First-principles data

intermetallic VAu4 (space group C2/m, No. 12), (100) biaxial strain, ε = +3% by LDA => magnetic moment per atom 0.00 μB per atom [measured: unstrained VAu4 (I4/m): saturation moment per atom = 0.2013 μB (pulsed-field magnetization)]
intermetallic MoCoPt2 (space group P4/mmm, No. 123) by EAM (force field) => wavenumber of the lowest-lying optical phonon at the Brillouin zone centre (negative if imaginary) 101.5 cm⁻¹
scandium titanium iron oxide (ScTi2FeO6) (space group R3, No. 146) by MS0 => magnetic moment per atom 0.50 μB per atom
intermetallic TaCo2 (space group Cmmm, No. 65) by SevenNet-0 (machine-learned potential) => E_form -0.22 eV atom⁻¹
intermetallic NbCu2 (space group Fd-3m, No. 227) by HSE12 => elastic stiffness constant C44 37.04 GPa, largest on-site spin moment 1.216 Bohr magnetons, VRH Poisson's ratio 0.358, polycrystalline longitudinal sound velocity 5.096 km s⁻¹, transverse sound velocity v_t of the polycrystalline aggregate 2.396 km s⁻¹, Debye temperature derived from elastic moduli 333.6 K
Pb2La2ZnW2O12 (space group R-3, No. 148) by LDA+U+SOC => calculated VBM–CBM gap 2.53 eV
niobium ruthenium nitride (NbRuN) (space group P4/nmm, No. 129) by r2SCAN => density of electronic states g(E) within roughly 0.2 eV on either side of the Fermi level 0.613 states/eV per atom, shear modulus (VRH average) 156.9 GPa, VRH-averaged elastic modulus E 400.7 GPa, elastic stiffness constant C11 524.6 GPa, elastic stiffness constant C12 260.0 GPa, elastic stiffness constant C13 173.7 GPa
cadmium zinc telluride (CdZnTe2) (space group Pna21, No. 33) by r2SCAN => volume per atom 31.7 A^3/atom